Computed values

crystal & space group & functional & remark & result & measured \\
\hline
TiPd15Sn4 & P4/mmm & r²SCAN & - & interband ε2 (3 eV) 14; interband ε2 (5 eV) 5.7 & - \\
rhombohedral BaAuAl2 & R3m, rhombohedral & r²SCAN & - & states at the Fermi level per eV per atom of its element (Ba 5d) 0.85; states at the Fermi level per eV per atom of its element (Au 5d) 0.098; states at the Fermi level per eV per atom of its element (Al 3p) 0.57 & - \\
hexagonal CaRh6Sn3Si & P-6m2, hexagonal & r²SCAN & metallic, and in good metals electrons carry most of the heat & bulk over shear modulus 2.37; longitudinal sound speed 5.25 km/s; transverse sound speed 2.73 km/s; mean sound speed 3.05 km/s; Debye temperature 352 K; minimum lattice thermal conductivity 0.90 W/(m K) & - \\
barite-type perchlorate of potash & - & r²SCAN & - & gap slope with pressure 142 meV/GPa; theoretical gap slope with log volume -3.07 eV; theoretical least direct gap slope with log volume -3.01 eV; hydrostatic bulk modulus 21.6 GPa & bulk modulus 20.7 GPa (orthorhombic, powder, high-pressure EDXRD) \\
AlNSCl3 & P21/c & r2SCAN+rVV10 shifted to the HSE06 gap & - & refractive index at long wavelengths 1.83; electronic permittivity 3.36; refractive index at 589 nm 1.90; birefringence at long wavelengths 0.231; birefringence at 589 nm 0.293; Abbe number 15 & - \\
rhombohedral Mo2Sb2O11 & R-3m, rhombohedral & r2SCAN+rVV10 & - & theoretical least direct gap 2.81 eV; theoretical band gap with spin-orbit coupling 2.81 eV & - \\
rhombohedral MgNiCm2O6 & R-3, rhombohedral & r2SCAN+U & - & theoretical band gap 1.31 eV & - \\
tetragonal TlFe(PO4)2 & I-4m2, tetragonal & HSE06 & - & sizes of the largest moments within atomic spheres (Fe) 4.21 μB & - \\
orthorhombic Fr2CoF5 & Pmmm, orthorhombic & HSE06 & - & sizes of the largest moments within atomic spheres (Co) 3.18 μB; sizes of the largest moments within atomic spheres (F) 0.12 μB & - \\
rhombohedral W2Mn3Co & R-3m, rhombohedral & r²SCAN & - & mean Bader charge (W) 0.20 e; mean Bader charge (Mn) 0.07 e; mean Bader charge (Co) -0.59 e & - \\
tetragonal La2RhIr3Ga4 & P-4m2, tetragonal & r²SCAN & - & permittivity at 633 nm (ε1) 2.0; permittivity at 633 nm (ε2) 20 & - \\
Cs3NaAg2Bi2 & Pm & r2SCAN+rVV10 & - & electron density of states mass 0.28 m_e; effective density of conduction states at 300 K 3.7e+18 per cm³; distance to the next conduction band 0.28 eV; hole mass 3.8 m_e; hole density of states mass 9.5 m_e; effective density of valence states at 300 K 7.4e+20 per cm³ & - \\
hexagonal ordered Ba0.5Ca0.5Pt & P-6m2, hexagonal & r²SCAN & - & theoretical band gap with spin-orbit coupling 0.00 eV & - \\
tetragonal ThPtSi & I41md, tetragonal & r²SCAN & - & mean Bader basin volume (Th) 21.8 Å³; mean Bader basin volume (Pt) 25.6 Å³; mean Bader basin volume (Si) 16.8 Å³ & - \\
rhombohedral ordered Cs0.5Rb0.5GaBr4 & R-3, rhombohedral & r2SCAN+rVV10 & - & electron mass (in the ab plane) 0.48 m_e; electron mass (along c) 0.78 m_e & - \\
Nb8PdSi2Sb4 & I-42m & r²SCAN & - & electrons per atom (filled shells, Nb 4d) 4.4; band centre from the Fermi level (filled shells, Nb 4d) -2.69 eV; electrons per atom (filled shells, Pd 4d) 9.4; band centre from the Fermi level (filled shells, Pd 4d) -3.68 eV; electrons per atom (filled shells, Si 3p) 2.7; band centre from the Fermi level (filled shells, Si 3p) -4.54 eV & - \\